Calculated properties

Crystal & Space group & Case & experiment & Method & Remark & Mean atomic volume [Å³ per atom] \\
\hline
NbW & Cmmm & - & - & r2SCAN & - & 16.8 \\
Nb$_{3}$Cr & Immm & - & - & SevenNet-l3i5 (machine-learned potential) & doubtful: it relaxed to a cell whose proportions differ from the given one's by over 8% & 16.9 \\
Ag3VSe4 & Imm2 & - & - & PBEsol & - & 24.3 \\
MnAlCl$_{6}$ & C2/m & - & - & rev-vdW-DF2 & - & 22.3 \\
Pt$_{2}$Ni$_{2}$CuRu$_{3}$ & I4mm & - & - & r2SCAN & - & 13.0 \\
Lu$_{2}$AuCu & Pmc2$_{1}$ & - & - & r2SCAN+D3(BJ) & - & 20.8 \\
SnAg2BeTe3S & P1 & - & - & r2SCAN & - & 27.8 \\
Ti$_{2}$Ag$_{5}$ & I4/mmm & - & - & MACE-MPA-0 (machine-learned potential) & - & 17.8 \\
Ta$_{2}$Mo$_{3}$ & I4/mmm & - & - & EAM (force field) & - & 16.5 \\
Zr$_{2}$CrWTa$_{4}$C$_{8}$ & P-1 & under biaxial strain of +1.5% in the (001) plane & - & MACE-MPA-0 (machine-learned potential) & - & 11.5 \\
Na$_{2}$MgHgF$_{6}$ & R3 & R3 ordering, 100% unlike pairs & - & HSE06 & - & 13.5 \\
Ba$_{3}$SrTa$_{2}$O$_{9}$ & P6$_{3}$/m & - & volume 16.35 Å³/atom (diffraction) & HSE06 & - & 16.6 \\
orthorhombic tridymite (SiO$_{2}$) & C222$_{1}$ & under biaxial strain of +2.4% in the (010) plane & unstrained SiO2 (C2221): volume 15.08 Å³/atom (diffraction) & PBEsol & - & 15.9 \\
CaRuN$_{3}$ & Cmcm & - & - & PET-OMat-S (machine-learned potential) & - & 13.8 \\
CClN & I4mm & at p = 1.5 GPa & CClN (Pmmn) at ambient pressure: volume 21.63 Å³/atom (diffraction) & SevenNet-0+D3(BJ) (machine-learned potential) & - & 18.7 \\
FeNb$_{2}$S$_{6}$ & Cc & - & - & r2SCAN+rVV10 & - & 18.5 \\